DFT results

| crystal | space group | system | theory | remark | incompressibility [GPa] | measured |
|---|---|---|---|---|---|---|
| V2WSi6 | #21 | - | DFT-PBEsol | - | 203 | - |
| K2NiH4 | #139 | lattice fixed to that of Rb2NiH4 | DFT-r2SCAN | - | 9 | - |
| ordered LiBr0.5I0.5 | #123 | - | DFT (LDA) | - | 29 | - |
| tantalum phosphide | #225 | - | SOGGA11 | - | 171 | TaP (I41md): bulk modulus = 225 GPa (synchrotron XRD in a diamond anvil cell) |
| AgCu6In | #187 | - | PET-OMat-S (machine-learned potential) | - | 119 | - |
| Au5Zn | #189 | - | AM05 | - | 166 | - |
| CaNi2Pd2Al6 | #38 | - | DFT-PBEsol | - | 119 | - |
| ordered SrHgIn0.5Ga2.5 | #5 | - | DFT-PBEsol | - | 51 | - |
| VRhTe | #216 | - | DFT-r2SCAN | - | 124 | - |
| CaCuAuSn2 | P1 | - | SevenNet-0 (machine-learned potential) | - | 56 | - |
| TaNi2B4 | #71 | - | DFT-r2SCAN | - | 284 | - |
| Co8Ge | #139 | - | PET-OMat-S (machine-learned potential) | - | 165 | - |
| YAg2Si2 | #139 | - | DFT-r2SCAN | - | 106 | - |
| NbAgCu4 | #216 | - | DFT-PBEsol | - | 176 | - |
| scheelite-type barium tungstate | - | relaxed from I41/a | PET-OMAD-S (machine-learned potential) | - | 61 | bulk modulus = 57 GPa |
| Mo3Co2Cu3 | #155 | - | DFT-r2SCAN | doubtful: a missing or small moment may come from starting with too little spin, or none | 207 | - |